First-principles data

Formula	Space group	Case	Method	Remark	Result	measured
Hf$_{2}$NbCr$_{2}$N$_{5}$	R3m, #160	-	MACE-MPA-0 (machine-learned potential)	-	formation energy per atom -1.1 eV/atom	-
sphalerite ZnTe	-	-	DFT-r2SCAN	-	Hill-averaged shear modulus G$_{H}$ 24.48 GPa; isotropic Young's modulus in the Voigt–Reuss–Hill (VRH) scheme 63.11 GPa; C$_{11}$ 70.86 GPa; C$_{12}$ 39.25 GPa; C$_{44}$ 32.83 GPa	shear modulus 23.4 GPa, Young's modulus 61.3 GPa (bulk sample, nanoindentation), C11 71.3 GPa (300 K), C12 40.7 GPa (300 K), C44 31.2 GPa (300 K)
CoNi7Si4	P-3m1	at 5 GPa	MACE-MPA-0 (machine-learned potential)	-	V/N 11 Å^3/atom	-
AlCl2Pd3Zr2	I-4m2	-	PBE+D3(BJ)	-	D$_{calc}$ 6.249 g/cm³; average distance from each atom to its closest neighbor 2.588 Å; lattice constant a 3.487 Å; unit-cell edge length c 26.21 Å; average nearest-neighbor distance at the 6-coordinate Zr site 2.691 Å	-
SnSiO4	F222	-3% biaxial strain in the (001) plane	HSE06@PBE	-	calculated E$_{g}$ (direct) 4.095 eV	-
MgZn3O4	Cm	-1% uniaxial strain along [001]	DFT-PBEsol	-	effective mass of electrons 0.20 mₑ	-
Al$_{3}$As$_{2}$Sb	I$\bar{4}$m2, #119	-	MS2	-	formation energy per atom -0.4 eV/atom	-
rutile-type SiO$_{2}$	-	at 5 GPa	PET-OMat-S (machine-learned potential)	-	Hill-averaged shear modulus G$_{H}$ 197.8 GPa; isotropic Young's modulus in the Voigt–Reuss–Hill (VRH) scheme 483.4 GPa; C$_{11}$ 391.0 GPa; C$_{12}$ 211.9 GPa; C$_{13}$ 191.2 GPa; C$_{33}$ 712.2 GPa	SiO2 (P42/mnm) at ambient pressure: Young's modulus 536.2 GPa (single crystal, Hill average of measured single-crystal constants); SiO2 (stishovite (rutile structure), P42/mnm) at ambient pressure: C11 453 GPa (298 K), C13 203 GPa (298 K), C33 776 GPa (298 K); SiO2 (stishovite, P42/mnm) at ambient pressure: shear modulus 220 GPa, C12 207 GPa (Brillouin scattering)
RbTi$_{2}$CP	P4mm, #99	-	DFT-PBEsol	-	D$_{calc}$ 3.298 g/cm³; average distance from each atom to its closest neighbor 2.340 Å; lattice constant a 4.038 Å; unit-cell edge length c 6.921 Å; average distance from the Rb site to its first coordination shell 3.001 Å	-
HfFe$_{3}$	R$\bar{3}$m, #166	-	PET-OMat-S (machine-learned potential)	without LO-TO splitting	highest-frequency Γ mode without LO–TO splitting 247 cm^-1	-
Bi$_{2}$Sb$_{2}$S$_{3}$Te$_{3}$	Cm, #8	-	HSE06@PBE	-	calculated E$_{g}$ (direct) 0.385 eV	-
Ba$_{2}$RuTaO$_{6}$	P4/mmm, #123	-	PET-OMat-S (machine-learned potential)	-	V/N 14 Å^3/atom	-
Ba	Im$\bar{3}$m, #229	-	DFT-PBEsol	-	V/N 58 Å^3/atom	volume 62.50 Å³/atom (5 K, diffraction)
Ge$_{4}$Sn	I$\bar{4}$m2, #119	-	DFT (LDA)	-	electronic density of states near the Fermi level (within about 0.2 eV) 0.029 states/eV per atom; Hill-averaged shear modulus G$_{H}$ 44.53 GPa; isotropic Young's modulus in the Voigt–Reuss–Hill (VRH) scheme 108.5 GPa; C$_{11}$ 127.8 GPa; C$_{12}$ 23.22 GPa; C$_{13}$ 42.02 GPa	-
TiCu	P4/mmm, #123	-	DFT (LDA)	-	calculated energy band gap 0.0 eV	-
Pd$_{4}$GeSi$_{3}$	Pm, #6	(010) biaxial strain, ε = -2%	SevenNet-l3i5 (machine-learned potential)	-	E$_{strain}$ 3.982 meV per atom; average in-plane stress (σ$_{xx}$ + σ$_{yy}$)/2 (tensile > 0) -2.004 GPa	-